1. Mn3Fe3Co (R3m), (11-20) face, 4.9 Å slab: r2SCAN (remark: not the ground state) magnetic moment per atom 3.25 Bohr magnetons per atom
2. Co3Cu, thin film exposing the (11-20) face, t_film ≈ 7 Å, surface ∥ parent {110}_cubic, outermost Cu → Pd: r2SCAN magnetic moment per atom 1.41 Bohr magnetons per atom
3. Sr2PdAg (P21/m), (010) surface, 9.2 Å film: r2SCAN+SOC (remark: doubtful: it includes the strain energy of another functional's geometry) specific surface energy 0.68 J/m²
4. YNi4Zn8 (C2/m), neutral C_i, 26-atom supercell, referenced to the pure elements: r2SCAN+rVV10 (remark: doubtful: it includes the strain energy of another functional's geometry) formation energy E_f 2.05 eV
5. CsAcSSe (R3m): MACE-MPA-0 (machine-learned potential) B_0 25 GPa
6. Nb4AlC3 (P63/mmc), Mo substituting for Nb (3-fold site), 12.5% Mo: HSE06 electronic density of states near the Fermi level (within about 0.4 eV) 0.285 states/eV per atom
7. LaPtGe3 (P2/m): PBEsol lowest zone-center optical phonon frequency (negative if imaginary) -59.38 cm-1
8. ordered Cd0.5Zn0.5Se (I-42d), S_Se, 1-in-16 replacement: HSE06 theoretical largest spacing between adjacent energy levels near the Fermi level 1.890 eV, theoretical energy separation between the highest filled and lowest empty states 1.890 eV; vs observed: undoped Cd0.5Zn0.5Se (alloy, F-43m): band gap = 2.1 eV (experimental value quoted from Adachi's 2009 compilation)
9. Mg2Pd2In3 (C2/m): PBEsol electronic density of states near the Fermi level (within about 0.2 eV) 0.277 states/eV per atom
10. Sc2InSe (R-3m), (11-20) face, 5.4 Å slab: HSE06 electronic density of states near the Fermi level (within about 0.2 eV) 0.551 states/eV per atom
11. RbSb2Se4 (P-1), (110) face, 10.6 Å slab: r2SCAN+D3(BJ)-ATM ionisation energy 4.77 eV
12. SrPd2Sb2 (P4/nmm), (100) face, 13.9 Å slab: r2SCAN+SOC theoretical band gap 0.00 eV; vs observed: bulk SrPd2Sb2 (CaBe2Ge2 type, P4/nmm): band gap = 0 eV (a metal, no gap)
13. Zr6RuS (P-1): r2SCAN length of lattice vector a 5.264 Å, length of lattice vector b 5.924 Å, lattice parameter c 5.927 Å, mass density 6.704 g cm⁻³, mean nearest-neighbour distance 2.509 Å, nearest-neighbor distance averaged over Zr atoms 2.506 Å
14. ordered Ga0.25Al0.75P0.5Sb0.5 (Cm), (010) face, 10.3 Å slab: HSE06 specific surface energy 0.66 J/m²
15. Sr2CuZn2Sb3 (P63/mmc): PBEsol theoretical energy separation between the highest filled and lowest empty states 0.000 eV
16. ordered CdSe0.125Te0.875 (P3m1): r2SCAN length of lattice vector a 4.598 Å, lattice parameter c 30.10 Å
17. Sc4AgAl3 (Pmmm), La_Sc (next to 8 Al), 1-in-16 replacement: r2SCAN+SOC electronic density of states near the Fermi level (within about 0.4 eV) 0.633 states/eV per atom
18. Ta3W (R-3m), neutral H_i, 32-atom simulation cell, W-rich chemical potentials: MACE-MPA-0 (machine-learned potential) formation energy E_f -0.29 eV
19. ordered Ba0.5Sr0.5FeRhP2 (C222): MS1 electronic density of states near the Fermi level (within about 0.4 eV) 0.374 states/eV per atom
20. Y5Zr3N8 (R-3m), neutral V_N (next to 4 Y and 2 Zr), 32-atom supercell: r2SCAN mean outward displacement of first-shell atoms from the defect site 0.056 Å, largest host-atom relaxation distance 0.105 Å
21. Ti3MoCo2Si3 (Amm2), Mn_Ti (site 2 of 2), 1-in-12 replacement: HSE12s maximum local spin moment 4.086 Bohr magnetons
22. YAsS4 (P-1), 2D sheet, 2-layer: LDA electron affinity χ 5.23 eV
23. Ti5Pt3 (P-4m2), neutral Pt vacancy (14-fold site), 32-atom cell: PBEsol electronic density of states near the Fermi level (within about 0.4 eV) 0.988 states/eV per atom
24. Ca2PdAl3 (P63/mmc), (10-10) face, 14.5 Å slab: PBEsol specific surface energy 0.92 J/m²
25. InBiSe2 (R3m), (11-20) face, 6.3 Å slab: r2SCAN electron affinity χ 3.85 eV
26. ordered Mg0.5Hg0.5Se (P21/m), Ag_Hg, 1-in-8 replacement: r2SCAN theoretical largest spacing between adjacent energy levels near the Fermi level 0.622 eV, theoretical energy separation between the highest filled and lowest empty states 0.000 eV
27. Ba2YS3 (P-3m1), (10-10) face, 14.4 Å slab: r2SCAN+rVV10 work function 2.47 eV
28. ZrVCu2Ge4 (P4mm), Al substituting for Ge (next to 4 Cu and 4 V), 1 in 16: PET-OMat-S (machine-learned potential) ΔE_sub -0.31 eV
29. Ca2RuIrSn4 (Amm2), Hf_Ca (next to 3 Ir and 10 Sn), 1-in-8 replacement: r2SCAN+SOC electronic density of states near the Fermi level (within about 0.4 eV) 0.423 states/eV per atom
30. NbV4B6 (Cmmm), Mo_V (site 2 of 2), 1-in-16 replacement: r2SCAN (remark: doubtful: it includes the strain energy of another functional's geometry) ΔE_sub 0.67 eV
31. Ca5Ag (P4/mmm), (110) face, 5.3 Å slab: r2SCAN+SOC electronic density of states near the Fermi level (within about 0.2 eV) 0.981 states/eV per atom
32. Co3NiSi8 (P4/mmm), Mn_Co (site 1 of 2), 1-in-12 replacement: r2SCAN length of lattice vector a 3.765 Å, lattice parameter c 10.69 Å, average nearest-neighbor distance at the 8-coordinate dopant site 2.309 Å, change in average atomic volume 0.417 %